Calculated properties

We ran r²SCAN on AgYCs₂F₆ (Fm3̄m, #225) (biaxially strained by +4.5% in the (110) plane) and found that its electron effective mass is 0.56 m_e.

When Al₂ScLaO₆ (P4/mmm, #123) (at the lattice parameters of LaYAl₂O₆) is calculated with RPBE (remark: doubtful), the hole mass (harmonic mean over directions) is 0.854 m_e.

When MnB2 (P6/mmm) is calculated with r²SCAN (remark: not the ground state), the density of states within about 0.2 eV of the Fermi level is 0.339 states/eV per atom, the mean Fermi velocity is 4.649 10⁵ m/s, the spin polarisation near the Fermi level is 3.38 % and the largest spin moment on one atom is 2.117 μB. Measurements on it find an ordered moment of 2.6 μB (powder, for Mn, neutron diffraction).

When Cs₂O (R3̄m, #166) (uniaxial strain ∥ [11̄00]: +1.5%) is calculated with GGA-PBE, the lattice constant c is 22.36 Å, the density is 3.947 g/cm³, the mean distance to the nearest neighbour is 2.886 Å, the shortest distance from O to its first shell of neighbours is 2.886 Å, the longest distance from O to its first shell of neighbours is 2.927 Å and the mean transverse strain is -0.383 %. As measured, unstrained Cs2O (R-3m) has a = 4.256, c = 18.99 Å (X-ray powder diffraction) and a density of 4.65 g/cm³.

When NiPtSi (F4̄3m, #216) is calculated with GGA-PBEsol (remark: doubtful: the cell is unstable against strain in DFT), the elastic constant C11 is 204.0 GPa, the elastic constant C12 is 190.8 GPa and the elastic constant C44 is -25.93 GPa.

We ran MACE-MPA-0 (machine-learned potential) on WHfO₅ (Pmm2, #25) and found that its volume is 14.7 Å³/atom.

When Ti₂SrBaO₆ (R3m, #160) is calculated with SevenNet-l3i5+D3(BJ) (machine-learned potential), the volume is 12.6 Å³/atom.

When CuTe (F4̄3m, #216) is calculated with PET-MAD-S 1.6 (machine-learned potential), the longitudinal speed of sound in a polycrystal is 3.619 km/s, the transverse speed of sound in a polycrystal is 1.520 km/s and the elastic Debye temperature is 175.2 K.

When Zn₂MgO₃ (Cm, #8) (ordered, space group Cm, 39% unlike pairs) is calculated with GGA-PBEsol, the volume is 11.8 Å³/atom.

When CrNb₂Hf₂N₅ (I4/mmm, #139) is calculated with r²SCAN, the density of states within about 0.2 eV of the Fermi level is 0.394 states/eV per atom, the spin polarisation near the Fermi level is 13.96 % and the largest spin moment on one atom is 2.989 μB.

When a sheet of TiSnS4 is calculated with HSEsol, the theoretical smallest direct gap is 1.527 eV.

We ran TPSS on AlGaAs₂ (Cm, #8) (+1.6% strain along [100], no Poisson relaxation) and found that its electron effective mass is 0.08 m_e.

When NbVO₄ (I4̄m2, #119) (AFM, alternating (001) planes) is calculated with GGA-PBE (remark: doubtful), the density of states within about 0.4 eV of the Fermi level is 0.511 states/eV per atom.

We ran GGA-PBE on TiO₂-II and found that its hole mass (harmonic mean over directions) is 1.512 m_e. Measurements on TiO2 (anatase, I41/amd) find a hole mass of 0.8 m_e (298 K).

When NbCr2C3 (P-62m) (at 10 GPa) is calculated with r²SCAN+rVV10, the density of states within about 0.2 eV of the Fermi level is 0.530 states/eV per atom.

We ran GGA-PBE on TiZrBa₂O₆ (P4/mmm, #123) (remark: doubtful) and found that its hole mass (harmonic mean over directions) is 1.277 m_e.